Calculated properties

InGaNAs (space group Pm) / hybrid DFT (HSE06) / calculated energy band gap 0.0 eV
AlGaSe5 (space group I-4) / DD-PBE0 / calculated energy band gap 2.3 eV
SrAu2GeS2Se2 (space group C2) / hybrid DFT (HSE06) (remark: doubtful: it relaxed to a cell whose proportions differ from the given one's by over 8%) / calculated energy band gap 2.2 eV
ordered Mg0.5Zn0.5S (space group Cm) / optB88-vdW / calculated energy band gap 2.8 eV
CsPbInCl6 (space group P312), uniaxially strained by -2.4% along [11-20], zero transverse strain / hybrid DFT (HSE06) / calculated energy band gap 4.6 eV
scrutinyite (PbO2), [100] axis strained uniaxially by +0.5% / hybrid DFT (HSE06) / calculated energy band gap 0.4 eV; vs expt.: unstrained PbO2 (β, P42/mnm): optical gap = 1.7 eV
Zr2FeHg (space group P4/mmm) / hybrid DFT (HSE06) (remark: doubtful: it relaxed to a cell whose proportions differ from the given one's by over 8%) / calculated energy band gap 0.0 eV
LiF2H (space group P63/mmc) / hybrid DFT (HSE06) / calculated energy band gap 10.7 eV
Cs2CaMgP2 (space group P-4m2) / r2SCAN0 / calculated energy band gap 3.0 eV
ordered Mg0.25Zn1.75Si (space group P-43m) / DFT (r2SCAN) / calculated energy band gap 0.0 eV
ordered Ga0.75Al0.25N (space group P-43m), (001) plane strained biaxially by +2.4%, remaining dimensions unchanged / hybrid DFT (HSE06) / calculated energy band gap 3.2 eV; vs expt.: Ga0.75Al0.25N (alloy, amorphous): optical gap = 4.1 eV (film, from transmission cutoff near 300 nm, UV-visible transmission)
RbKBaSnI6 (space group R3) / SCAN0 / calculated energy band gap 4.4 eV
ZnAsS (space group Pmn21) / HSE03+SOC / calculated energy band gap 0.0 eV
ScKTe2 (space group P-421m) / GW (G0W0 from r2SCAN) / calculated energy band gap 1.9 eV
Au2In3Ag (space group R3m) / hybrid DFT (HSE06) / calculated energy band gap 0.0 eV
RbScGeCl6 (space group P312) / mBEEF / calculated energy band gap 3.6 eV
PbF4 (space group I41/amd) / r2SCAN0 / calculated energy band gap 4.6 eV
Cd2SnSiAs4 (space group I-42m), [100] axis strained uniaxially by +3.6% / r2SCAN+SOC / calculated energy band gap 0.0 eV
LaAlTa2O8 (space group P2/m) / hybrid DFT (HSE06) / calculated energy band gap 4.0 eV
ScGa3Al4N8 (space group P3m1) / DD-PBE0 / calculated energy band gap 4.3 eV
InGaPSb (space group P3m1), shear strain of +4.5% between the [0001] and [1-100] directions / HISS / calculated energy band gap 0.9 eV
Ra2AuInO4 (space group P4/mmm), biaxial ε_∥ = +0.75%, (110) plane / B3PW91 (remark: doubtful: the step to a band edge, which was taken from another method's bands, may not hold here) / calculated energy band gap 3.0 eV
K2Al2SeS3 (space group P1) / PBE0 / calculated energy band gap 4.9 eV
A15 Nb3Au, biaxial ε_∥ = +1.5%, (111) plane / hybrid DFT (HSE06) / calculated energy band gap 0.0 eV; vs expt.: unstrained Nb3Au (Pm-3n): band gap = 0 eV (a metal, no gap)
ordered GeSe0.8Te0.2 (space group I4/mmm) / DFT (r2SCAN) / calculated energy band gap 0.0 eV
Ca4AsSbO (space group I4mm), biaxial ε_∥ = +0.8%, (100) plane / GW (G0W0 from PBE) / calculated energy band gap 2.2 eV
LaO2 (space group C2/m) / DFT (r2SCAN) / calculated energy band gap 3.9 eV
Li2CaPbBr6 (space group R3) / rSCAN / calculated energy band gap 4.0 eV
Ti4Al3 (space group I4/mmm) / DFT (r2SCAN) / calculated energy band gap 0.0 eV
Ba2FeTaO6 (space group Fm-3m), in the Ba2AlTaO6 lattice / DFT (PBEsol) / calculated energy band gap 0.0 eV
LiCdSb (space group F-43m) / hybrid DFT (HSE06) / calculated energy band gap 1.0 eV
BaLa2Co (space group R3m) / HSE12s / calculated energy band gap 0.0 eV